DFT results

Crystal; Symmetry; System; Theory; Mean atomic volume [Å^3/atom]; measured
AlN; Fm-3m; -; DFT (PBEsol); 8.3; AlN (P63mc): volume 10.43 Å³/atom (diffraction)
Ir2Th; Fd-3m, no. 227; -; DFT (r2SCAN); 18.8; volume 18.60 Å³/atom (diffraction)
scheelite strontium tungstate; I4_1/a, no. 88; -; PET-OMAD-S (machine-learned potential); 14.4; -
CuZnO2; P3m1; -; MACE-MPA-0 (machine-learned potential); 12.1; -
Cs2SeBr6; Fm-3m; -1.2% uniaxial strain along [111]; PBE+D3; 36.5; -
MoSi7C8; R3m, no. 160; at a pressure of 6 GPa; GFN1-xTB (tight binding); 11.3; -
Fe2Co3Pt; Cmmm; -; EAM (force field); 11.4; -
Ruddlesden-Popper barium orthoplumbate; -; -; DFT (PBEsol); 17.7; volume 17.53 Å³/atom (diffraction)
ZnCdS2; P3m1, no. 156; uniaxial strain ε = +3% along [11-20]; PET-OMAD-S (machine-learned potential); 22.1; -
GeP2Te4; I-4m2, no. 119; at a pressure of 4 GPa; PET-OMat-S (machine-learned potential); 25.0; -
Pb4SSeTe2; Pmm2, no. 25; biaxially strained by +1.6% in the (010) plane; GFN1-xTB (tight binding); 28.2; -
Nb5Ti3N8; P2/m; -1% uniaxial strain along [010]; MACE-MPA-0 (machine-learned potential); 10.4; -